| crystal | space group | system | method | remark | formation energy [eV/atom] | observed |
|---|---|---|---|---|---|---|
| TaNb4MoC3 | Cm | - | SevenNet-0 (machine-learned potential) | - | -0.48 | - |
| Sc4PSeS2 | Imma | Imma order with 62% unlike pairs | PBEsol | - | -1.82 | - |
| beta-PbO2 | P42/mnm | - | PBEsol | - | -0.92 | formation enthalpy -274.5 kJ/mol (PbO2-I, powder, 298 K, reaction calorimetry) |
| titanium niobium tungsten carbide Ti2NbWC3 | Cm | - | PBEsol | - | -0.70 | - |
| Zn3Se2Te | P3m1 | - | r2SCAN | - | -0.73 | - |
| C6H6Al2F2O4 | P-1 | - | r2SCAN+D3(BJ) | - | -1.06 | - |
| Hf2Si | Pnma | - | PBEsol | - | -0.64 | Hf2Si (I4/mcm): formation enthalpy -190 kJ/mol (298 K) |
| Ti-W-Co-Al compound Ti2W2CoAl7 | Imm2 | - | PBEsol | - | -0.20 | - |
| zirconium tungsten selenide Zr3WSe8 | R-3m | - | PBEsol | doubtful: it includes the strain energy of another functional's geometry | -1.01 | - |
| Ta-Nb-Al compound TaNb2Al12 | Cm | - | PBEsol | - | -0.18 | - |
| Au-Cu compound Au4Cu3 | Immm | - | optB88-vdW | doubtful: it includes the strain energy of another functional's geometry | -0.01 | - |
| Ba-Bi compound BaBi | P-6m2 | - | PBEsol | - | -0.88 | - |
| Al5SiTe4 | I4/m | - | HSE06 | - | -0.17 | - |
| Sr-In-Sn compound Sr2In6Sn | P-3m1 | - | r2SCAN | - | -0.40 | - |
| Hf2Zr2NbN5 | R-3m | - | PBEsol | - | -1.76 | - |
| S1 Se2 Te3 Zn6 | Pm | - | PBEsol | - | -0.53 | - |